First-principles data

Formula	Space group	Case	expt.	Theory	Remark	Result
tetragonal AlBN2	No. 115	-	-	PBEsol on HSE06 bands + SOC	-	orientation-averaged electron mobility at 300 K 661.2 cm2/V·s; electron mobility in the ab plane at 300 K 774.4 cm2/V·s; c-axis electron mobility μ_n (300 K) 434.8 cm2/V·s; μ_n (∥ strain plane, avg., 300 K) 774.4 cm2/V·s; electron mobility perpendicular to the strained plane at 300 K 434.8 cm2/V·s; hole mobility μ_h at 300 K (averaged over directions) 92.83 cm2/V·s
antifluorite Na2Se	Fm-3m	+1% biaxial strain in the (001) plane	-	HSE06@PBE	-	calculated direct gap E_g,dir 2.869 eV
ε-ZrH2	I4/mmm	at 4 GPa	-	r²SCAN	-	basal-plane resistivity due to electron-phonon scattering at 300 K 12.98 uOhm cm; phonon-induced electrical resistivity in the c direction at 300 K 12.78 uOhm cm; e-ph coupling constant 0.200; electron MFP at 300 K 16.28 nm
Ti2CGe MAX phase	No. 194	uniaxial ε_[0001] = +1.5%, ε_⊥ = 0	-	r²SCAN	-	electronic density of states near the Fermi level (within about 0.2 eV) 0.397 states/eV per atom; E_strained − E_unstrained 2.883 meV atom⁻¹; uniaxial stress (+ tensile, − compressive) 4.518 GPa
rhombohedral ZnGeN2	No. 166	under biaxial strain of -1.2% in the (0001) plane	-	GGA-PBEsol	-	E_strained − E_unstrained 4.788 meV atom⁻¹; average in-plane stress (tensile positive) -6.670 GPa
elpasolite Cs2AgSbCl6	-	-	-	HSE06@PBE	-	calculated band gap 2.18 eV
ZnSiN2	P3m1	-	-	GGA-PBEsol	-	compression modulus 186 GPa
NaZnP	P4/nmm	-	-	GGA-PBEsol	without LO-TO splitting	top zone-centre optical mode 296 cm^-1
zincblende ZnSe	No. 216	P = 3 GPa	ZnSe (F-43m) at ambient pressure: volume = 22.76 Å³/atom (diffraction)	PET-OMAD-S (machine-learned potential)	-	mean atomic volume 21.4 Å³ per atom
delafossite AgInO2	No. 166	(0001) biaxial strain, ε_∥ = +4.5%, ε_⊥ = 0	unstrained AgInO2 (R-3m): optical gap = 1.9 eV (optical onset)	HSE06@PBE	-	calculated band gap 1.34 eV
tetragonal CuZn2O3	No. 139	-	-	LDA	doubtful	electronic density of states near the Fermi level (within about 0.2 eV) 0.478 states/eV per atom
cubic ScCu2Al	No. 225	-	-	GGA-PBEsol	-	C44 72.34 GPa; Poisson's ratio ν_H in the Hill approximation 0.304; longitudinal acoustic velocity (polycrystalline average) 5.740 km/s; isotropic aggregate V_S 3.046 km/s; θ_D^el 416.4 K
cubic AuGa2	No. 225	under biaxial strain of +3% in the (001) plane	unstrained AuGa2 (Fm-3m): resistivity = 13 μΩ cm (295 K, quoted from Jan et al.); unstrained AuGa2 (fluorite, Fm-3m): electron–phonon coupling constant = 0.442 (single crystal, by McMillan's formula, from measured Tc, assuming mu* = 0.1)	r²SCAN	-	basal-plane resistivity due to electron-phonon scattering at 300 K 9.972 uOhm cm; phonon-induced electrical resistivity in the c direction at 300 K 12.09 uOhm cm; e-ph coupling constant 0.591; electron MFP at 300 K 10.37 nm
Na2Te	Fm-3m	at 6 GPa	Na2Te (Fm-3m) at ambient pressure: volume = 32.60 Å³/atom (diffraction)	PW91	-	mean atomic volume 26.8 Å³ per atom
cubic BAs	No. 216	-	volume = 13.63 Å³/atom (diffraction)	GFN1-xTB (tight binding)	-	mean atomic volume 13.1 Å³ per atom
orthorhombic In	No. 64	-	In (I4/mmm): plasma energy = 10.9 eV (unrestricted Drude plus two-Lorentz fit)	GGA-PBEsol	-	electronic density of states near the Fermi level (within about 0.2 eV) 0.250 states/eV per atom; average band velocity magnitude at E_F 7.123 10⁵ m/s; free-carrier plasma energy averaged over all directions 5.053 eV; product of resistivity and electron mean free path, averaged over directions 22.95 10⁻¹⁶ Ω m²